formula  symmetry  case  theory  remark  formation energy [eV per atom]  lab value
Ba2ZrTiO6  Fm-3m  -  r2SCAN  -  -3.56  -
Sc3TiN4  Pm-3m, No. 221  -  PET-OMat-S (machine-learned potential)  -  -1.90  -
YCu  Pm-3m, No. 221  -  PET-MAD-S 1.6 (machine-learned potential)  -  -0.23  formation enthalpy = -39 kJ/mol
CoPtNi2Si4  P21/m  -  PBEsol  doubtful: it includes the strain energy of another functional's geometry  -0.62  -
AlPN2  C2/m, No. 12  -  MACE-MPA-0 (machine-learned potential)  doubtful: it includes the strain energy of another functional's geometry  -0.48  -
In2TaSbO8  Cm, No. 8  -  PBE  -  -1.70  -
YSc3In2P6  C2/m, No. 12  -  PBEsol  -  -0.95  -
In2SeS  Pmn21  -  PBE  -  -0.50  -
MoWO4Cl4  Pm  -  LDA  doubtful: it includes the strain energy of another functional's geometry  -1.81  -
BiSbSeTe2  R3m, No. 160  2D sheet, 1-layer-thick film  r²SCAN+D3(BJ)  doubtful: it includes the strain energy of another functional's geometry  -0.17  -
tetragonal GeO2  -  -  MACE-MPA-0+D3(BJ) (machine-learned potential)  -  -1.89  formation enthalpy = -580.1 kJ/mol (298.15 K)
Si3As4  P-43m  -  r2SCAN  -  -0.06  -
AuAg9In2  P4/mmm, No. 123  -  r²SCAN+rVV10  doubtful: it includes the strain energy of another functional's geometry  -0.06  -
B27 TiSi  -  -  rev-vdW-DF2  doubtful: it includes the strain energy of another functional's geometry  -0.76  formation enthalpy = -39.2 kcal/mol, or -0.85 eV/atom (orthorhombic)
Sc2YAlSi4O14  C2, No. 5  -  MS2  -  -3.25  -
Fe2RhCo  Fm-3m, No. 225  -  MACE-MPA-0 (machine-learned potential)  -  -0.03  -
TaNbO5  Pmc21, No. 26  -  SevenNet-0 (machine-learned potential)  -  -2.67  -
ordered In0.5Al0.5Sb  I-42d, No. 122  -  r2SCAN  doubtful: it includes the strain energy of another functional's geometry  -0.27  -
CoFe  R-3m  -  MACE-MPA-0 (machine-learned potential)  -  0.05  -
TaWCo4  P-6m2  -  PBEsol  -  -0.15  -
corundum-type Ti2O3  R-3c  -  BLYP  doubtful: it includes the strain energy of another functional's geometry  -3.09  formation enthalpy = -1520.8 kJ/mol (s-A (low-temperature), 298 K)
Mn2P2As3BrCl2  Cm, No. 8  -  vdW-DF-cx  doubtful: it includes the strain energy of another functional's geometry  -0.30  -
RuCo2NiSi8  Cm, No. 8  -  MACE-MPA-0 (machine-learned potential)  -  -0.41  -
HfMoN2  P-6m2, No. 187  -  PET-OMat-S (machine-learned potential)  -  -0.96  -